{"formula": "NaTe", "sg": "P6₃/mmc", "xc": "vdW-DF3-opt1", "atomic volume [Å3/atom]": 31.1}
{"formula": "Heusler CuRh₂Sn", "xc": "r2SCAN", "ΔHf [eV atom⁻¹]": -0.36}
{"formula": "CuGeSr", "sg": "P-6m2", "xc": "PET-OMat-S (machine-learned potential)", "atomic volume [Å3/atom]": 23.7}
{"formula": "BaFeLa₂", "sg": "R3m", "xc": "LAK", "electronic DOS in a window of about ±0.2 eV centered on the Fermi energy [states/eV per atom]": 1.008, "average Fermi velocity [10⁵ m/s]": 2.599}
{"formula": "strontium selenate", "sg": "I4₁/a", "case": "under biaxial strain of -0.75% in the (001) plane", "experiment": "unstrained SrSeO4 (orthorhombic): density 4.25 g/cm³ (298 K)", "xc": "r2SCAN", "cell parameter a [angstrom]": 5.198, "c lattice constant [angstrom]": 12.26, "density [g/cm3]": 4.623, "⟨dNN⟩ [angstrom]": 1.802, "shortest Se–neighbor distance in the first coordination shell [angstrom]": 1.646, "maximum first-shell Se–neighbour separation r_max [angstrom]": 1.646}
{"formula": "SrCuZnGa", "sg": "R3m", "xc": "PBEsol", "wavenumber of the lowest-lying optical phonon at the Brillouin zone centre (negative if imaginary) [1/cm]": 76.98, "ρph(300 K) in the ab plane [μΩ cm]": 20.04, "phonon-limited resistivity along the c axis at 300 K [μΩ cm]": 68.76, "electron-phonon coupling constant λ": 0.608, "mean free path le of conduction electrons at 300 K [nm]": 5.774}
{"formula": "CaLaLuZn", "sg": "I4/mmm", "xc": "BEEF-vdW", "ΔHf [eV atom⁻¹]": -0.10}
{"formula": "ordered Si₀.₅Sn₀.₅", "sg": "P-6m2", "case": "under biaxial strain of -0.8% in the (0001) plane", "xc": "HSE06", "atomic volume [Å3/atom]": 26.6}
{"formula": "CdO₄PbZn", "sg": "Imma", "xc": "PBEsol", "wavenumber of the lowest-lying optical phonon at the Brillouin zone centre (negative if imaginary) [1/cm]": 44.27}
{"formula": "L12 Ag₃In", "experiment": "volume 17.79 Å³/atom (diffraction)", "xc": "LAK", "atomic volume [Å3/atom]": 20.5}
{"formula": "NbAuAl", "sg": "I4mm", "xc": "MACE-MPA-0 (machine-learned potential)", "wavenumber of the lowest-lying optical phonon at the Brillouin zone centre (negative if imaginary) [1/cm]": 105.1}
{"formula": "ordered Cd₀.₂₅Zn₀.₂₅Hg₀.₅S₀.₂₅Te₀.₇₅", "sg": "Amm2", "xc": "r2SCAN", "average bond length from Zn to its 4 closest atoms [angstrom]": 2.637}